DFT results

tetragonal TaHfWC₃ (space group I4mm) was studied in MS2, where its theoretical bandgap equals 0.00 eV.

B1 SrS (biaxially strained by +4.5% in the (111) plane) was studied in DFT (LDA), where its E_strained − E_unstrained equals 29.89 meV atom⁻¹ and its average in-plane stress (σxx + σyy)/2 (tensile > 0) equals 3.939 GPa.

trigonal Li₂MgAg₃ (space group P3̄m1) was studied in PW91 (remark: doubtful: it includes the strain energy of another functional's geometry), where its ΔH_mix relative to MgAg (Pm3̄m) and LiAg (Pm3̄m) equals -0.640 meV atom⁻¹.

Within r2SCAN+SOC, hexagonal TaWRuC (space group P6̄m2) is found to have a mean density of states in a window of roughly ±0.2 eV centred on EF of 0.551 states/eV per atom.

rock salt TiC (P = 6 GPa) was studied in DFT (LDA) (remark: without LO-TO splitting), where its highest phonon wavenumber at q = 0 (without LO–TO splitting) equals 574 cm^-1.

Within DFT-PBEsol, Nowotny–Juza LiMgAs (P = 5 GPa) is found to have an a of 5.989 Å, a density of 3.283 g/cc, a mean distance to the closest neighbouring atom of 2.593 Å, a d_min(As–first shell) of 2.593 Å, a maximum first-shell As–neighbour separation r_max of 2.593 Å and a relative volume change of -8.236 %. Measurements on LiMgAs (MgAgAs type, F-43m) at ambient pressure find a = 6.22 Å.

Within DFT-r2SCAN, Mo2RuCu (space group P4mm) is found to have a V/N of 14.2 Å3/atom.

Within PET-OMAD-S (machine-learned potential), rock salt NaBr (space group Fm3̄m) is found to have a V/N of 26.1 Å3/atom. As measured, it has a volume of 26.65 Å³/atom (305 K, diffraction).

rock-salt KBr (space group Fm-3m) (at 1.5 GPa) was studied in HSE06@PBE, where its theoretical bandgap equals 5.82 eV. When KBr (Fm-3m) at ambient pressure is measured, the band gap is 7.6 eV.

Within DFT-PBEsol, Ca2N (space group R-3m) (-0.75% biaxial strain in the (0001) plane) is found to have a (ρλ)_ab of 21.79 10⁻¹⁶ Ω m², a (ρλ)_c of 244.3 10⁻¹⁶ Ω m², an E_strained − E_unstrained of 1.091 meV atom⁻¹ and an average in-plane stress (σxx + σyy)/2 (tensile > 0) of -1.028 GPa.

cubic CsCdCl₃ was studied in DFT-r2SCAN, where its V/N equals 29.1 Å3/atom. Experiment gives it a volume of 28.12 Å³/atom (diffraction).

tetragonal MgAlSi (space group P4/nmm) (cell parameters taken from NaAlSi) was studied in DFT-PBEsol (remark: doubtful), where its ρph(300 K) in the ab plane equals 16.77 μΩ cm, its λ equals 0.845 and its electron mean free path λ (300 K) equals 5.945 nm.